Computed values

| formula | space group | system | theory | V/N [Å³ per atom] | experiment |
|---|---|---|---|---|---|
| HfTa3O8 | C2/m | - | SevenNet-l3i5 (machine-learned potential) | 12.2 | - |
| GaP | R-3m | biaxially strained by +2.4% in the (0001) plane | MACE-MPA-0 (machine-learned potential) | 21.4 | unstrained GaP (F-43m): volume = 20.24 Å³/atom (diffraction) |